First-principles data

When tetragonal rutile SnO2 (biaxial ε∥ = +1.2%, (110) plane) is calculated with DFT-PBEsol, the atomic volume is 12.5 A^3/atom. As measured, unstrained SnO2 (P42/mnm) has a volume of 11.92 Å³/atom (diffraction). We ran DFT-r2SCAN on MoNbSi in Ima2 and found that its atomic volume is 15.3 A^3/atom. We ran PET-OMat-S (machine-learned potential) on HfHgCl6 in R-3 ([0001] axis strained uniaxially by +1.5%) and found that its atomic volume is 27.2 A^3/atom. When Nb2Hf2CN2 in Imm2 is calculated with DFT-PBEsol, the atomic volume is 12.6 A^3/atom. When HfSe2 in Pnma is calculated with PET-MAD-S 1.6+D3(BJ) (machine-learned potential), the atomic volume is 20.3 A^3/atom. When Na3SbSe4 in I-42m is calculated with DFT-r2SCAN, the atomic volume is 32.8 A^3/atom. Experiment gives Na3SbSe4 (I-43m) a volume of 26.38 Å³/atom (diffraction). When AuRb2H5 in I4mm is calculated with HISS, the atomic volume is 19.9 A^3/atom. When WO3 in P-42_1m is calculated with DFT-r2SCAN, the atomic volume is 13.9 A^3/atom. As measured, WO3 (P21/c) has a volume of 13.22 Å³/atom (diffraction).